DFT results

[SCAN] ZrAl2 (P6/mmm, No. 191): mean atomic volume = 17.9 Å^3/atom
[DFT (LDA)] CuCd2GaSe4 (I-4), -3.6% biaxial strain in the (110) plane: lowest zone-center optical phonon frequency (negative if imaginary) = 41.92 cm^-1
[SevenNet-0 (machine-learned potential)] Mg5S4Te (I-4m2, No. 119) (remark: without LO-TO splitting): highest-frequency Γ mode without LO–TO splitting = 340 cm^-1
[hybrid DFT (HSE06)] MgZnO2 (P4/nmm), -3% biaxial strain in the (001) plane, other dimensions held: calculated Eg^dir = 5.252 eV; vs lab value: MgZnO2 (alloy, P63mc): band gap = 4.5 eV (film)
[HSE03] orthorhombic PdSi, -3.6% biaxial strain in the (100) plane: mean density of states in a window of roughly ±0.2 eV centred on EF = 0.227 states/eV per atom, strain energy = 36.59 meV atom⁻¹, mean in-plane stress (negative in compression) = -10.09 GPa
[hybrid DFT (HSE06)] Be2CdHgSe4 (I-4, No. 82): calculated bandgap energy = 2.23 eV
[r2SCAN+SOC] TiV5C3 (R3, No. 146): formation energy = -0.61 eV per atom
[r2SCAN+rVV10] AuPt (P-6m2): mean density of states in a window of roughly ±0.2 eV centred on EF = 1.176 states/eV per atom, mean carrier speed at the Fermi energy = 3.251 10⁵ m/s
[DFT (PBEsol)] Ta3MoAl2C2 (P3m1, No. 156) (remark: doubtful): phonon-limited resistivity along the c axis at 300 K = 101.0 μΩ-cm
[PBEsol+DMFT] D0a MoNi3: max. long-lived d moment (PM state) = 0.155 Bohr magnetons, max. d-shell μ_inst = 1.789 Bohr magnetons, quasiparticle mass enhancement = 1.336
[hybrid DFT (HSE06)] CuInI4 (I-4, No. 82): calculated bandgap energy = 2.43 eV
[DFT (PBEsol)] Ag2In (Cmcm, No. 63): mean density of states in a window of roughly ±0.2 eV centred on EF = 0.273 states/eV per atom
[DFT (PBEsol)] ScAsSe3 (P2_1/m, No. 11): calculated Eg^dir = 0.850 eV
[rVV10] IrAl6Si2 (P-62m, No. 189): formation energy = -0.22 eV per atom
[DFT (r2SCAN)] chalcopyrite AgAlSe2, +1% uniaxial strain along [001]: mean atomic volume = 24.7 Å^3/atom; vs lab value: unstrained AgAlSe2 (I-42d): volume = 23.83 Å³/atom (diffraction)
[DFT (PBEsol)] MoAl7 (P2/m, No. 10): room-temperature resistivity = 25.0 μΩ-cm
[DFT (r2SCAN)] CaAg2 (Imma, No. 74), +3% biaxial strain in the (010) plane, other dimensions held: lowest zone-center optical phonon frequency (negative if imaginary) = 56.06 cm^-1
[G0W0+BSE] C2SbO3 (C2/m): Eb^exc of the direct-exciton ground state = 1.467 eV, n_BSE(589 nm) = 2.056
[PET-MAD-S 1.6 (machine-learned potential)] alpha-WP2, +3% uniaxial strain along [100], other dimensions held: strain energy = 11.47 meV atom⁻¹, σ (uniaxial, tension positive) = 7.770 GPa
[DFT (r2SCAN)] TiO2 (C2/m), on the lattice of HfO2: lowest zone-center optical phonon frequency (negative if imaginary) = -290.2 cm^-1
[DFT (PBEsol)] SrBiBS4 (C2/m, No. 12) (remark: without LO-TO splitting): highest-frequency Γ mode without LO–TO splitting = 893 cm^-1
[r2SCAN+rVV10] 2H-VS2 (P63/mmc): lowest zone-center optical phonon frequency (negative if imaginary) = 31.18 cm^-1
[DFT (PBEsol)] V2CGa (R-3m, No. 166): mean density of states in a window of roughly ±0.2 eV centred on EF = 0.598 states/eV per atom, mean carrier speed at the Fermi energy = 3.235 10⁵ m/s, G_VRH = 97.63 GPa, Young's modulus (Voigt–Reuss–Hill average) = 248.6 GPa, C11 = 347.5 GPa, C12 = 92.37 GPa
[vdW-DF3-opt1] Zr4InGa (C2/m, No. 12): mean density of states in a window of roughly ±0.2 eV centred on EF = 0.760 states/eV per atom